Simulation summary

| formula | space group | case | method | remark | result | experiment |
|---|---|---|---|---|---|---|
| zircon-type hafnium silicate | - | uniaxial [001] strain of -1% | r²SCAN | doubtful: two programs disagree under PBEsol | electron effective mass m* 3.16 mₑ | - |
| SrAuAg | #12 | - | mBEEF | - | electronic density of states near the Fermi level (within about 0.2 eV) 0.312 states/eV per atom | - |
| γ-ZrH | P42/mmc | - | r²SCAN | - | unit-cell edge length a 3.253 Å; c-axis lattice parameter 4.960 Å; density 5.837 g cm⁻³; average nearest-neighbor distance ⟨dNN⟩ 2.045 Å; shortest Zr nearest-neighbour distance 2.045 Å; first-shell Zr bond distance (max.) 2.045 Å | a = 3.243, c = 4.948 Å (diffraction) |
| NaAgMnH6 | F-43m | - | HSE | - | magnetic moment per atom 0.33 μB per atom | - |
| C6I6 | P21/c | -2.25% biaxial strain in the (001) plane, other dimensions held | HSE06+D3 | - | electron effective mass m* 0.61 mₑ | - |
| YTaN2O | #69 | - | HSE | - | formation energy from the elements -2.03 eV/atom | - |
| Zr3NbAl2C2 | P3m1 | - | GGA-PBEsol | - | formation energy from the elements -0.68 eV/atom | - |
| PtNi2Cu3 | #38 | - | GGA-PBEsol | - | formation energy from the elements -0.03 eV/atom | - |
| ScAu6Zn | Cm | - | GGA-PBEsol | - | density 15.82 g cm⁻³; average nearest-neighbor distance ⟨dNN⟩ 2.840 Å; unit-cell edge length a 11.56 Å; b-axis length 8.138 Å; c-axis lattice parameter 9.170 Å; β (conventional cell) 109.4 degrees | - |
| AgCu3Ga3 | #107 | same cell size and shape as AgCu3Al3 | HSE | doubtful | electronic density of states near the Fermi level (within about 0.2 eV) 0.210 states/eV per atom | - |
| Li4Sc3InTe8 | #12 | - | SCAN | doubtful: it includes the strain energy of another functional's geometry | formation energy from the elements -1.12 eV/atom | - |
| VZrS2Se2 | C2/m | - | HSE | - | maximum site-projected spin moment 1.572 μ_B | - |
| EuAgTeF | P4/nmm | - | GGA-PBEsol | - | magnetic moment per atom 1.75 μB per atom | - |
| Mg2HgCdTe4 | P3m1 | - | r²SCAN | - | G_VRH 13.36 GPa; polycrystalline Young's modulus (Hill) 35.96 GPa; C11 58.47 GPa; C12 32.69 GPa; C13 25.52 GPa | - |
| Na2LiNiH6 | #225 | under 9 GPa | GGA-PBEsol | - | electronic density of states near the Fermi level (within about 0.2 eV) 0.256 states/eV per atom | - |
| FeNi2Se4 | #12 | up-up-down magnetic order | OFR2 | doubtful: it includes the strain energy of another functional's geometry | energy relative to the FM-initialized state -2.094 meV per Fe atom | - |
| Sc2Ti2Ni7Pd5 | #121 | biaxial ε∥ = -1.5%, (001) plane | r²SCAN | - | strain perpendicular to the (001) plane 1.701 % | - |
| elpasolite Cs2NaYBr6 | Fm-3m | +1.6% biaxial strain in the (001) plane | BLYP | doubtful | electron effective mass m* 1.76 mₑ | - |
| hexagonal diamond silicon | - | - | HSE | - | calculated direct gap Eg,dir 1.812 eV | Si (phase not stated): smallest direct gap 3.4 eV (4 K) |
| Sc3Ga2Al3As8 | Cmm2 | - | PET-OMAD-S (machine-learned potential) | - | K0 63 GPa | - |
| Cu5Au5Sn2 | #3 | under 7.5 GPa | HSE | - | V/N 15.2 Å3/atom | - |
| LaCoIrAsP | C222 | - | optB86b-vdW | - | formation energy from the elements -0.83 eV/atom | - |
| WOs2Ga | P4/mmm | - | HSE | doubtful: it includes the strain energy of another functional's geometry | formation energy from the elements -0.05 eV/atom | - |
| Cd3Zn3S4Se2 | C2/m | on the lattice of Cd3Sn3S4Se2 | HSE | - | calculated direct gap Eg,dir 1.259 eV | - |
| Cu5Al4 | #139 | uniaxial [100] strain of -2% | r²SCAN | - | calculated energy gap 0.00 eV | - |
| HfTiAg10 | I4/mmm | +1% uniaxial strain along [001] | GGA-PBEsol | - | electronic density of states near the Fermi level (within about 0.4 eV) 0.560 states/eV per atom; strain energy Es 0.404 meV atom⁻¹; uniaxial tensile stress (negative in compression) 0.660 GPa | - |
| Pb2IrBiO6 | #148 | - | GGA-PBEsol | without LO-TO splitting | highest-frequency Γ mode without LO–TO splitting 631 cm^-1 | - |
| V7Ni | #229 | - | MEAM (force field) | - | K0 172 GPa | - |
| Cu2AgAsSeS3 | #8 | - | r²SCAN | - | formation energy from the elements -0.23 eV/atom | - |
| HfSSe | #186 | - | HSE | - | calculated energy gap 1.61 eV | - |
| MgMnCu4Zn2 | #123 | - | vdW-DF2 | - | magnetic moment per atom 0.00 μB per atom | - |
| Zr4Mo4SiGe3 | #6 | - | HSE | - | V/N 17.1 Å3/atom | - |